| Compound | Space group | System | Theory | Remark | Result | experiment |
|---|---|---|---|---|---|---|
| Ti3Cu | I4/mmm | - | HISS | - | DOS near EF (about ±0.2 eV) 0.880 states/eV per atom; average Fermi velocity 2.711 10⁵ m/s | - |
| Sn3Pb2Si3 | P3m1 | lattice parameters set to Sn3Ge2Si3 values | AM05 | - | DOS near EF (about ±0.2 eV) 0.139 states/eV per atom | - |
| Fe3Ge | Fm-3m | +3% biaxial strain in the (110) plane | HSE06 | doubtful: the cells may be in different spin or electronic states, so their differences needn't come from the stated change | DOS near EF (about ±0.2 eV) 0.357 states/eV per atom; degree of spin polarisation around EF -35.71 %; largest local spin magnetic moment μ_spin 2.963 μB; total energy per atom referenced to zero strain -44.65 meV per atom; average in-plane stress (tensile positive) 1.417 GPa | unstrained Fe3Ge (Pm-3m): ordered moment = 2.2 μB (for Fe, magnetization and Mossbauer spectroscopy) |
| NiAs-type TiS | - | - | r2SCAN | - | DOS near EF (about ±0.2 eV) 0.618 states/eV per atom; average Fermi velocity 2.746 10⁵ m/s | - |
| Ca4La4IrRu | I4/mmm | -0.5% isotropic strain within the (001) plane | PBEsol | - | DOS near EF (about ±0.2 eV) 0.902 states/eV per atom; total energy per atom referenced to zero strain 0.541 meV per atom; average in-plane stress (tensile positive) -0.449 GPa | - |
| CuPbBi | F-43m | under 3 GPa pressure | LDA | - | DOS near EF (about ±0.2 eV) 0.304 states/eV per atom; average Fermi velocity 6.084 10⁵ m/s | - |
| NiMn | R-3m | - | HSE06 | - | DOS near EF (about ±0.2 eV) 0.335 states/eV per atom; degree of spin polarisation around EF -29.28 %; largest local spin magnetic moment μ_spin 4.046 μB | - |
| Sr4MgAg | P4/mmm | - | AM05 | - | DOS near EF (about ±0.2 eV) 1.027 states/eV per atom | - |